DFT results

* TaOI3 [C2/m]: HSE06+D3(BJ) volume 29 Å³/atom
* CaHOAt [C2/m]: DFT (PBEsol) elastic Debye temperature 164.4 K
* PbRuTeO6 [P312]: r2SCAN meta-GGA (remark: doubtful) mean electron effective mass 2.40 m_e
* PdGa [P213]: DFT (PBEsol) (remark: without LO-TO splitting) highest zone-center phonon frequency 239 cm-1
* Pb2CdSSe2 [P-3m1]: TPSSh computed band gap 1.0 eV
* KRb3BrCl3F4 [Amm2]: DFT (PBEsol) transverse speed of sound in a polycrystal 1.629 km/s, elastic Debye temperature 187.8 K
* MgHg5SSe5 [Cm]: N12 density of states within about 0.4 eV of the Fermi level 0.110 states/eV per atom
* Zr3N4 [R-3m]: r2SCAN meta-GGA formation energy -1.8 eV/atom
* Ba2ZrSnO6 [Fm-3m]: DD-RSH-CAM+SOC computed smallest direct gap 7.333 eV; vs measured: BaZr0.5Sn0.5O3 (alloy, Pm-3m): band gap = 4.2 eV (UV-vis diffuse reflectance at room temperature)
* MgTe [P4_2/mnm], under 1 GPa pressure: sX-LDA computed smallest direct gap 2.757 eV; vs measured: MgTe (F-43m) at ambient pressure: band gap = 3.6 eV
* Li2AcAlSe3S [Cm]: HSE06 hybrid DFT computed smallest direct gap 3.328 eV, hole mass (harmonic mean over directions) 0.619 m_e
* AgMn2InTe4 [I-42m], +1.5% biaxial strain parallel to (001), zero out-of-plane strain: PBEsol+DMFT largest lasting moment of a d shell in the paramagnet 4.830 μB, largest instantaneous moment of a d shell 4.848 μB
* NbGa [Cmmm]: MS-B86bl volume 16 Å³/atom
* TaW3Mo4 [Pmmm], +0.75% biaxial strain in the (100) plane: HSE06 hybrid DFT volume 16 Å³/atom
* Ba2La2O2S3 [C2/m]: r2SCAN meta-GGA (remark: doubtful) hole mass (harmonic mean over directions) 2.271 m_e
* Au2HgSiS2Se2 [Fmm2]: r2SCAN meta-GGA density 7.366 g/cm³, mean distance to the nearest neighbour 2.309 Å, lattice constant a 8.027 Å, lattice constant b 8.417 Å, lattice constant c 11.28 Å, mean distance from the Au site to its 4 nearest neighbours 2.570 Å